| compound | symmetry | case | method | result | experimental value |
|---|---|---|---|---|---|
| cesium sodium bismuth chloride | #225 | on the r2SCAN+rVV10 structure | an optimally tuned hybrid with spin-orbit coupling | calculated band gap 5.19 eV | optical gap 3.1 eV (powder, diffuse reflectance) |
| SiP2O7 | Pa-3 | - | PBE+D3 | volume 11.4 Å³/atom | SiP2O7 (P21/c): volume 10.88 Å³/atom (diffraction) |
| CsCl-type AgMg | - | - | PBE | lattice constant a 3.335 Å | a = 3.311 Å (diffraction) |
| chromium(III) sulfate | #148 | - | PBE0 | volume 12.6 Å³/atom | volume 12.30 Å³/atom (diffraction) |
| LuCo3B2 | P6/mmm | - | AM05 | spin moment of Co 0.00 μB | - |
| sulvanite-type copper niobium selenide | - | - | B3LYP | lattice constant a 5.874 Å | a = 5.654 Å (powder) |
| orthorhombic gadolinium orthoferrite | - | - | BLYP | elastic constant C33 250 GPa; elastic constant C44 70.7 GPa; elastic constant C66 94.0 GPa | - |
| YB6 | Pm-3m | - | BEEF-vdW | elastic constant C33 455 GPa; elastic constant C44 31.1 GPa; elastic constant C66 31.1 GPa | - |